Within MS2, Al4CN2Se in I-42m is found to have an E_f of -0.79 eV/atom.

Within HSE, M-Nb2O5 in I4/mmm (+1% uniaxial strain along [110]) is found to have an electron band mass of 0.53 mₑ. Experimentally, unstrained Nb2O5 (phase not stated) has an electron mass of 3 m_e (density-of-states).

tetragonal ordered Mg0.5Cd0.5S0.5Te0.25Se0.25 in P4/mmm was studied in PET-MAD-S 1.6 (machine-learned potential), where its E_f equals -0.95 eV/atom.

Within r²SCAN, MgCd2Sc6Al3 in C2/m is found to have an average volume per atom of 20.7 A^3/atom.

Within GLLB-SC, monoclinic Ga2F3 in C2/m (pressurized to 16 GPa) is found to have a hole effective mass (harmonic mean over directions) of 1.050 mₑ.

Within PET-OMat-S (machine-learned potential), tetragonal SrRuSn3 in I4mm is found to have a bulk modulus K of 59 GPa.

Within HSE, orthorhombic Cd2LaPt in Cmcm is found to have a D(E) averaged from about 0.2 eV below to about 0.2 eV above EF of 0.313 states/eV per atom.

cubic NiFe in Pm-3m was studied in DFT-LDA, where its average volume per atom equals 10.6 A^3/atom. Experiment gives NiFe (P4/mmm) a volume of 11.49 Å³/atom (diffraction).

Within MACE-MPA-0 (machine-learned potential), BaPbMnO4 in I4mm is found to have an average volume per atom of 15.1 A^3/atom.

Within PBEsol+DMFT, orthorhombic TiOsPb in Cmcm (in the TiFePb lattice) is found to have a maximum dynamically screened moment of a d shell in the paramagnetic state of 0.159 μB, a maximum short-time (τ = 0) d-shell moment of 1.575 μB and a m*/m_band of 1.131.

Within TPSSh, tetragonal CdGa2SiAs4 in I-42m is found to have a theoretical band gap of 1.05 eV.

Within PET-OMAD-S (machine-learned potential), rhombohedral HfNb3O8 in R-3m ((0001) plane strained biaxially by +2%, remaining dimensions unchanged) is found to have a total energy per atom referenced to zero strain of 14.36 meV atom⁻¹ and a half-trace of the in-plane stress tensor (compression negative) of 10.75 GPa.